First-principles data

In experiments on MnS (F-43m), the volume is 21.95 Å³/atom (diffraction).
Task: estimate the LDA result for orthorhombic MnS [Cmc2₁, #36].
Answer: atomic volume 18.1 Å³ per atom

Q: What does GFN1-xTB (tight binding) give for tetragonal NbSi₄C₅ [I4̄m2, #119] (-0.5% uniaxial strain along [001])?
A: The atomic volume is 11.8 Å³ per atom.

Task: estimate the PBE+D3(BJ) result for Mo2SeTe3 [P3m1] (-0.75% biaxial strain in the (0001) plane).
Answer: atomic volume 22.7 Å³ per atom

Task: estimate the PBEsol result for calcite-type ScBO₃ (+3.6% shear strain between [0001] and [1-100]) (remark: doubtful: differences from other cells or methods may come from unequal k-meshes, smearings or other settings).
Answer: static dielectric constant κ 14.6